Calculated properties

Task: estimate the r2SCAN result for CuLaCaGe (No. 216).
Answer: reflectance at 450 nm 61 %, reflectance at 550 nm 52 %, reflectance at 633 nm 43 % and reflectance at 650 nm 44 %

Task: estimate the r2SCAN result for MnAg4Y3S8 (No. 12).
Answer: energy above hull (E_hull) 55 meV/atom, cohesion energy 4.44 eV per atom and ρ 5.00 g/cc

Q: What does r2SCAN give for ScRh4Zn8 (I4/mmm)?
A: The plasma energy is 4.74 eV, the root-mean-square Fermi velocity is 6.29 ×10⁵ m/s, the ρλ is 14.7 ×10⁻¹⁶ Ω m², the min. plasma freq. is 3.59 eV, the maximum plasma frequency is 5.22 eV and the resistivity–mean free path product along the best axis is 12.3 ×10⁻¹⁶ Ω m².

Task: estimate the r2SCAN result for IrCrSrP2 (No. 119).
Answer: elastic shear modulus 43.3 GPa, Young's modulus (Y) 112 GPa, Poisson's ratio ν 0.29, ρ 7.04 g/cc, incompressibility K 83.9 GPa and AU 1.2

Q: What does r2SCAN+rVV10 give for PaCuCsSe3 (No. 63)?
A: The energy above hull (E_hull) is 0.0 meV/atom, the cohesion energy is 4.70 eV per atom, the ρ is 6.26 g/cc and the formation enthalpy with spin-orbit coupling is -1.385 eV per atom.

Q: What does r2SCAN give for Zn2Ir4FeGe (No. 123)?
A: The unscreened Drude plasma frequency ħω_p is 4.57 eV, the smallest principal Drude plasma energy ħω_p is 4.09 eV, the lowest plasmon energy is 20.19 eV, the solar absorptance of an opaque sample is 46 %, the luminous transmittance of a 10 nm thick film is 20 % and the spectral extent of optical hyperbolicity is 0.00 eV.

Q: What does r2SCAN+rVV10 give for Ga3NaTe5 (No. 155)?
A: The atomic volume is 30.6 Å3/atom.
In the lab, Ga3NaTe5 (R32) shows a volume of 30.28 Å³/atom (diffraction).

Q: What does r2SCAN shifted to the HSE06 gap give for UCdLi2S4 (No. 10)?
A: The refractive index at 589 nm at 36° to the c axis is 2.35, the refractive index at 589 nm for light polarized at 17° to a is 2.50 and the b-axis refractive index at 589 nm is 2.70.

Q: What does r2SCAN+U give for TiCrMnO6 (No. 102)?
A: The in-plane electron effective mass m*ab is 2.6 m0 and the me*[001] is 5.9 m0.

Q: What does r2SCAN+rVV10 give for CsCeSeS (P-6m2)?
A: The cesium 5p occupation number per atom is 6.0, the occupied Cs 5p band center relative to the valence band maximum is -9.53 eV, the cerium 5d occupation number per atom is 1.7, the cerium 4f occupation number per atom is 1.2, the occupied Ce 4f band center relative to the valence band maximum is -0.27 eV and the selenium 4p occupation number per atom is 4.8.

Task: estimate the r2SCAN result for ordered Hf0.75Zr0.25Nb2 (No. 160).
Answer: plasma energy 4.05 eV, root-mean-square Fermi velocity 2.56 ×10⁵ m/s, ρλ 8.45 ×10⁻¹⁶ Ω m², min. plasma freq. 3.82 eV, maximum plasma frequency 4.16 eV and resistivity–mean free path product along the best axis 8.04 ×10⁻¹⁶ Ω m²

Task: estimate the r2SCAN result for Sn2In3Ag (No. 65).
Answer: plasma energy 7.49 eV, root-mean-square Fermi velocity 11.7 ×10⁵ m/s, ρλ 10.9 ×10⁻¹⁶ Ω m², min. plasma freq. 5.68 eV, maximum plasma frequency 8.33 eV and resistivity–mean free path product along the best axis 9.27 ×10⁻¹⁶ Ω m²

Q: What does r2SCAN give for the 121Sb Mössbauer parameters of Ag5SbO5 (No. 12)?
A: The Sb IS vs. InSb is 7.24 mm/s, the electric quadrupole interaction parameter eQV_zz for antimony is -5.12 mm/s, the electric field gradient Vzz at Sb is 11.7 ×10²¹ V/m² and the asymmetry parameter of the electric field gradient at Sb is 0.28.

Task: estimate the r2SCAN+rVV10 shifted to the HSE06 gap result for RbCsSiSeS2 (No. 12).
Answer: b-axis refractive index at 589 nm 1.91, refractive index n for 589 nm light polarised nearly normal to the b–c plane 2.02 and refractive index at 589 nm at 3° to the c axis 2.07

Task: estimate the r2SCAN result for CuHf6Sb2 (No. 189).
Answer: reflectance at 450 nm 49 %, reflectance at 550 nm 49 %, reflectance at 633 nm 50 % and reflectance at 650 nm 51 %

Task: estimate the r2SCAN result for SnNi2Gd6 (No. 71).
Answer: tin 5s occupation number per atom 1.4, EF-referenced center of mass of the occupied Sn 5s partial DOS -7.65 eV, tin 5p occupation number per atom 3.0 and EF-referenced center of mass of the occupied Sn 5p partial DOS -2.26 eV